| crystal | space group | system | theory | remark | calculated energy gap [eV] | measured |
|---|---|---|---|---|---|---|
| ZrSnS₂Se₂ | P2/m, #10 | nanosheet, 1-layer | r2SCAN+rVV10 | - | 0.21 | - |
| AlGaPAs | R3m | - | PBEsol0 | - | 2.44 | - |
| WSeTe | P6₃mc, #186 | nanosheet, 3-layer stack | HSE06@PBE | doubtful: the step to a band edge, which was taken from another method's bands, may not hold here | 0.71 | - |
| delafossite AgAlO2 | R-3m | (11-20) surface, 5.8 Å film | DFT (PBEsol) | - | 1.38 | bulk AgAlO2 (3-layer polytype, R-3m): band gap 3.2 eV (powder, diffuse reflectance) |
| GaSb | - | (10-10) film, about 11 Å thick | HSE06@PBE | - | 0.90 | - |
| CsFe₂As₂(101) surface | I4/mmm, #139 | thickness t = 10.8 Å | r2SCAN meta-GGA | - | 0.00 | bulk CsFe2As2 (122-type iron pnictide, I4/mmm): band gap 0 eV (metallic, no gap) |
| BeZnO2 | I-42d | (110) surface, 9.1 Å film | RPBE+D3 | - | 2.69 | - |
| HfSnSi₂O₈ | Cmm2, #35 | - | HSEsol | - | 4.17 | - |
| Al₄As₃PO₁₆ | I-4, #82 | - | HSE06@PBE | - | 6.42 | - |
| AgCuZn | Imma, #74 | - | DFT (PBE) | - | 0.00 | - |
| BiSbS₂Br₂ | Pmn2₁, #31 | - | PBE0 | - | 3.08 | - |
| Ti | - | (001)-oriented slab, thickness ≈ 12 Å, Fe substituted for the outermost Ti | r2SCAN meta-GGA | - | 0.00 | - |